{"formula": "InGa4N5", "sg": "C2/m", "xc": "MACE-MPA-0+D3(BJ) (machine-learned potential)", "volume [Å³/atom]": 10}
{"formula": "ordered K0.5Li0.5NbO3", "sg": "R3", "xc": "PBE", "volume [Å³/atom]": 13}
{"formula": "vacancy-ordered double perovskite cesium hexaiodostannate", "xc": "LDA", "volume [Å³/atom]": 41, "experiment": "volume 43.67 Å³/atom (293 K, diffraction)"}
{"formula": "cubic STO", "sg": "Pm-3m", "xc": "optB88-vdW", "volume [Å³/atom]": 12, "experiment": "volume 11.91 Å³/atom (diffraction)"}
{"formula": "Hg2SSe", "sg": "P3m1", "xc": "Stillinger-Weber (force field)", "volume [Å³/atom]": 27}
{"formula": "Co4Ru3", "sg": "C2/m", "xc": "LDA", "volume [Å³/atom]": 11}
{"formula": "Bi2Sb4Se3Te6", "sg": "C2/m", "xc": "PET-OMat-S+D3(BJ) (machine-learned potential)", "volume [Å³/atom]": 31}
{"formula": "Co3La2", "sg": "Cmce", "xc": "MACE-MPA-0 (machine-learned potential)", "volume [Å³/atom]": 19, "experiment": "volume 19.59 Å³/atom (diffraction)"}
{"formula": "TiFe", "sg": "Pm-3m", "xc": "PBE", "volume [Å³/atom]": 13, "experiment": "volume 13.18 Å³/atom (diffraction)"}
{"formula": "ordered GaAs0.5Sb0.5", "sg": "Pmc2_1", "xc": "PW91", "volume [Å³/atom]": 27}
{"formula": "ordered SnSe1.75S0.25", "sg": "R3m", "xc": "PET-OMAD-S (machine-learned potential)", "volume [Å³/atom]": 26}
{"formula": "GaNbO4", "sg": "C2/m", "xc": "MACE-MPA-0 (machine-learned potential)", "volume [Å³/atom]": 13, "experiment": "GaNbO4 (C2): volume 12.59 Å³/atom (diffraction)"}
{"formula": "Ruddlesden–Popper Cs2CdCl4", "sg": "I4/mmm", "xc": "PET-OMat-S (machine-learned potential)", "volume [Å³/atom]": 35, "experiment": "volume 33.36 Å³/atom (diffraction)"}
{"formula": "BiCdO2Cl", "sg": "P2_1/m", "xc": "PBE+D3(BJ)", "volume [Å³/atom]": 19, "experiment": "volume 18.65 Å³/atom (293 K, diffraction)"}
{"formula": "B1 tin carbide", "xc": "PET-OMat-S (machine-learned potential)", "volume [Å³/atom]": 14}
{"formula": "Ru3Rh", "sg": "P-6m2", "xc": "PBEsol", "volume [Å³/atom]": 13}
{"formula": "Zn5S3Se2", "sg": "R3m", "xc": "PBEsol", "volume [Å³/atom]": 20}
{"formula": "ZrGe3O8", "sg": "P2/m", "xc": "MACE-MPA-0 (machine-learned potential)", "volume [Å³/atom]": 11}
{"formula": "HgPtPdTe3", "sg": "C2/m", "xc": "r2SCAN", "volume [Å³/atom]": 25}
{"formula": "iron(III) tantalate", "sg": "P2_1/c", "xc": "PBEsol", "remark": "not the ground state", "volume [Å³/atom]": 11}
{"formula": "In2CdSeS3", "sg": "P1", "xc": "MACE-MPA-0+D3(BJ) (machine-learned potential)", "volume [Å³/atom]": 26}
{"formula": "Si2GeC", "sg": "P-4m2", "xc": "GFN1-xTB (tight binding)", "volume [Å³/atom]": 16}
{"formula": "Ti4HfRuC2N4", "sg": "C2", "xc": "MACE-MPA-0 (machine-learned potential)", "volume [Å³/atom]": 10}
{"formula": "MgZnO2", "sg": "P3m1", "xc": "PBEsol", "volume [Å³/atom]": 12}